DFT results

DFT (PBEsol) gives intermetallic MnFe<sub>3</sub> (space group P4/mmm) a ρ<sub>calc</sub> of 8.561 g cm⁻³, an average nearest-neighbor distance of 2.408 Å, a cell length a of 2.769 Å, a lattice parameter c of 5.628 Å and a min. NN distance for Fe of 2.404 Å. PBE+D3(BJ) gives ordered HgGaSe<sub>1.5</sub>Te<sub>0.5</sub> (space group P3m1) a ρ<sub>calc</sub> of 7.383 g cm⁻³, an average nearest-neighbor distance of 2.595 Å, a cell length a of 3.779 Å, a lattice parameter c of 16.46 Å and a ⟨d⟩ from the Hg site to its 4 NNs of 2.803 Å. r2SCAN meta-GGA predicts that CrB-type SrSi has a ρ<sub>calc</sub> of 3.469 g cm⁻³, an average nearest-neighbor distance of 2.875 Å, a cell length a of 4.829 Å, a b-axis lattice constant of 11.32 Å, a lattice parameter c of 4.054 Å and a ⟨d⟩ from the Si site to its 9 NNs of 3.117 Å. Experimentally, it has a density of 3.49 g/cm³ (X-ray) and a = 4.83, b = 11.33, c = 4.04 Å (diffraction, on the paper's own axes). PBE+D3(BJ) gives Te (space group Pm-3m) (started as Pmma) a ρ<sub>calc</sub> of 6.828 g cm⁻³, an average nearest-neighbor distance of 3.142 Å, a cell length a of 3.142 Å and a min. NN distance for Te of 3.142 Å. Experimentally, Te (rhombic) has a density of 6.24 g/cm³ (293 K). r2SCAN+D3(BJ) predicts that InS (space group R3m) has a ρ<sub>calc</sub> of 4.623 g cm⁻³, an average nearest-neighbor distance of 2.521 Å, a cell length a of 3.870 Å, a lattice parameter c of 24.40 Å and a ⟨d⟩ from the S site to its 3 NNs of 2.521 Å. When InS (Pnnm) is measured, the density is 5.18 g/cm³. DFT (PBEsol) gives Hf<sub>2</sub>VTiO<sub>8</sub> (hafnium vanadium titanium oxide) (space group Pmm2) a ρ<sub>calc</sub> of 7.944 g cm⁻³, an average nearest-neighbor distance of 1.973 Å, a cell length a of 3.440 Å, a b-axis lattice constant of 3.475 Å, a lattice parameter c of 10.21 Å and a ⟨d⟩ from the V site to its 4 NNs of 1.936 Å. DFT (PBEsol) gives ordered AuCl<sub>0.75</sub>Br<sub>0.25</sub> (space group P4/mmm) a ρ<sub>calc</sub> of 10.57 g cm⁻³, an average nearest-neighbor distance of 2.879 Å, a cell length a of 3.432 Å, a lattice parameter c of 13.00 Å and a first-shell ⟨d⟩ at the Au site of 3.060 Å. DFT (PBE) gives B<sub>2</sub>NSb (space group P3m1) a ρ<sub>calc</sub> of 5.343 g cm⁻³, an average nearest-neighbor distance of 1.795 Å, a cell length a of 3.228 Å, a lattice parameter c of 5.420 Å and a ⟨d⟩ from the Sb site to its 4 NNs of 2.202 Å. DFT (PBE) gives SrSc2NbO6 (space group R32) a ρ<sub>calc</sub> of 4.648 g cm⁻³, an average nearest-neighbor distance of 2.014 Å, a cell length a of 5.692 Å, a lattice parameter c of 14.00 Å and a ⟨d⟩ from the Nb site to its 3 NNs of 1.939 Å. DFT (PBEsol) gives Mg<sub>2</sub>ZrSnO<sub>6</sub> (magnesium zirconium tin oxide) (space group I4/m) a ρ<sub>calc</sub> of 4.860 g cm⁻³, an average nearest-neighbor distance of 2.080 Å, a cell length a of 5.547 Å, a lattice parameter c of 7.873 Å and a ⟨d⟩ from the Mg site to its 8 NNs of 2.555 Å. DFT (PBEsol) gives rock-salt PbSe (space group Fm-3m) a ρ<sub>calc</sub> of 8.387 g cm⁻³, an average nearest-neighbor distance of 3.048 Å, a cell length a of 6.097 Å and a ⟨d⟩ from the Pb site to its 6 NNs of 3.048 Å. In experiments on PbSe (Fm-3m), the density is 8.15 g/cm³ (cubic) and a = 6.13 Å (cubic). DFT (PBE) predicts that type-VIII clathrate Si (+2.4% uniaxial strain along [001]) has a ρ<sub>calc</sub> of 2.055 g cm⁻³, an average nearest-neighbor distance of 2.366 Å, a shortest Si nearest-neighbour distance of 2.356 Å, a distance from Si to its farthest first-shell neighbor of 2.428 Å and an avg. transverse strain ε<sub>T</sub> of -0.550 %. Measurements on unstrained Si (phase not stated) find a density of 2.33 g/cm³ (77 K). DFT (PBEsol) predicts that PbMgSeTe (space group P3m1) has a ρ<sub>calc</sub> of 5.309 g cm⁻³, an average nearest-neighbor distance of 2.763 Å, a cell length a of 4.292 Å, a lattice parameter c of 8.587 Å and a ⟨d⟩ from the Mg site to its 4 NNs of 2.653 Å. DFT (PBE) predicts that ordered Ge<sub>0.5</sub>Sn<sub>0.5</sub>O<sub>2</sub> (space group I4<sub>1</sub>md) has a ρ<sub>calc</sub> of 6.338 g cm⁻³, an average nearest-neighbor distance of 1.934 Å, a cell length a of 6.601 Å, a lattice parameter c of 6.141 Å and a ⟨d⟩ from the Sn site to its 6 NNs of 2.061 Å. DFT (PBE) predicts that MoNbVSi<sub>6</sub> (molybdenum niobium vanadium silicide) (space group P2) has a ρ<sub>calc</sub> of 5.489 g cm⁻³, an average nearest-neighbor distance of 2.519 Å, a cell length a of 4.672 Å, a b-axis lattice constant of 6.488 Å, a lattice parameter c of 4.683 Å and a β (conventional cell) of 119.5 deg. r2SCAN meta-GGA gives ordered NiIn<sub>1.25</sub>Ga<sub>0.75</sub> (space group P-43m) a ρ<sub>calc</sub> of 7.900 g cm⁻³, an average nearest-neighbor distance of 2.570 Å, a cell length a of 5.981 Å and a ⟨d⟩ from the Ni site to its 8 NNs of 2.590 Å.